Compound & Symmetry & measured & Method & Remark & Result \\
\hline
SnSr$_2$SeS$_3$ & Ama2 & - & HSE06 & - & calculated smallest direct gap 3.36 eV; calculated E$_g$^SOC 3.18 eV; calculated direct band gap with SOC 3.28 eV \\
C$_{11}$H$_9$ClCuN$_9$ & P2$_1$/m & - & r²SCAN+rVV10 & - & calculated smallest direct gap 0.21 eV \\
C$_6$N$_2$Se$_2$S$_2$Cl$_2$ & P2$_1$/c & - & HSE06 & - & calculated smallest direct gap 1.19 eV; calculated E$_g$^SOC 1.07 eV \\
rhombohedral Bi$_2$Te$_3$ & R$\bar{3}$m & smallest direct gap 0.18 eV & GW (G₀W₀@r²SCAN) & - & calculated smallest direct gap 0.88 eV; QP weight at the VBM 0.76; quasiparticle weight at the conduction band minimum 0.78 \\
AcNd$_2$K$_3$Te$_6$ & C2/m & - & HSE06 & 4f levels left out & calculated smallest direct gap 2.54 eV; calculated E$_g$^SOC 1.80 eV; calculated direct band gap with SOC 2.41 eV \\
C$_{12}$H$_{14}$Cl$_2$ & P2$_1$/c & - & HSE06 & - & calculated smallest direct gap 3.06 eV; calculated E$_g$^SOC 2.93 eV \\
MoCsHP$_2$O$_9$ & P2$_1$/c & - & HSE06 & - & calculated smallest direct gap 4.84 eV; calculated E$_g$^SOC 4.78 eV \\
benitoite-type BaSi$_4$O$_9$ & - & - & HSE06 & - & calculated smallest direct gap 6.40 eV; calculated E$_g$^SOC 6.19 eV \\
RbP$_7$ & Pbcm & - & HSE06 & - & calculated smallest direct gap 1.91 eV; calculated E$_g$^SOC 1.90 eV \\
TiFeBi₂O₆ & P2₁/c, #14 & - & HSE06 & - & calculated smallest direct gap 2.36 eV; calculated E$_g$^SOC 2.01 eV \\
monoclinic GeAs & - & band gap 0.8 eV (monoclinic layered, single crystal, 77 K, scanning tunnelling spectroscopy) & HSE06 & - & calculated smallest direct gap 0.95 eV; calculated E$_g$^SOC 0.94 eV \\
RbNTeO$_3$F$_4$ & P$\bar{1}$ & - & HSE06 & - & calculated smallest direct gap 5.43 eV; calculated E$_g$^SOC 5.39 eV; calculated direct band gap with SOC 5.41 eV \\
V$_2$MgCu$_2$O$_8$ & P2$_1$/c & - & r²SCAN+U & - & calculated smallest direct gap 2.04 eV \\
SnTe2 & I-42d & - & HSE06 & - & calculated smallest direct gap 1.42 eV; calculated E$_g$^SOC 0.74 eV; calculated direct band gap with SOC 1.04 eV \\
CoLa$_6$Cl$_{10}$ & P$\bar{1}$ & - & r²SCAN+rVV10 & - & calculated smallest direct gap 0.50 eV \\
CdPbCs$_2$F$_6$ & Fm$\bar{3}$m & - & HSE06 & - & calculated smallest direct gap 5.98 eV; calculated E$_g$^SOC 4.92 eV; calculated direct band gap with SOC 5.60 eV \\
C12H12N2O7 & P21212 & - & r²SCAN+rVV10 & - & calculated smallest direct gap 3.51 eV \\
C$_5$H$_4$N$_2$O$_5$Pb & P2$_1$/c & - & HSE06 & - & calculated smallest direct gap 3.84 eV; calculated E$_g$^SOC 3.81 eV; calculated direct band gap with SOC 3.81 eV \\
BeI$_2$O$_6$ & C2/c & - & HSE06 & - & calculated smallest direct gap 4.95 eV; calculated E$_g$^SOC 4.91 eV; calculated direct band gap with SOC 4.91 eV \\
NiCu$_2$TeO$_6$ & I2$_1$2$_1$2$_1$ & - & HSE06 & - & calculated smallest direct gap 3.06 eV; calculated E$_g$^SOC 3.03 eV \\
CdTl$_2$Cl$_4$ & Pbam & - & HSE06 & - & calculated smallest direct gap 3.72 eV; calculated E$_g$^SOC 3.54 eV; calculated direct band gap with SOC 3.54 eV \\
PdCa$_2$O$_3$ & Immm & - & HSE06 & - & calculated smallest direct gap 2.36 eV; calculated E$_g$^SOC 2.00 eV \\
La$_5$Si$_3$O$_{13}$ & P6$_3$/m & - & HSE06 & - & calculated smallest direct gap 0.84 eV \\
TlCsTe$_2$ & I4/mcm & - & r²SCAN+rVV10 & - & calculated smallest direct gap 1.02 eV; calculated E$_g$^SOC 0.27 eV \\
Yb$_2$CuS$_2$O$_{14}$Te$_2$ & P$\bar{1}$ & - & HSE06 & - & calculated smallest direct gap 4.19 eV \\
CrF$_4$ & P2$_1$/c & - & r²SCAN+U+rVV10 & - & calculated smallest direct gap 0.79 eV \\
Ca$_5$Te$_3$O$_{14}$ & Cmce & - & HSE06 & - & calculated smallest direct gap 3.81 eV; calculated E$_g$^SOC 3.70 eV; calculated direct band gap with SOC 3.82 eV \\
Zr3Pd4Sb4 & I-42m & - & HSE06 & - & calculated smallest direct gap 1.36 eV; calculated E$_g$^SOC 0.90 eV; calculated direct band gap with SOC 1.31 eV \\
RbYS4 & P4/nbm & - & r2SCAN & - & calculated smallest direct gap 1.87 eV \\
C12H10BrCuN6 & P-1 & - & HSE06 & - & calculated smallest direct gap 2.44 eV; calculated E$_g$^SOC 2.43 eV \\
C$_{11}$H$_{20}$N$_2$O$_3$ & P1 & - & HSE06 & - & calculated smallest direct gap 6.45 eV; calculated E$_g$^SOC 6.37 eV \\
Ra2CmO4 & Pbam & - & HSE06 & - & calculated smallest direct gap 1.77 eV; calculated E$_g$^SOC 1.76 eV \\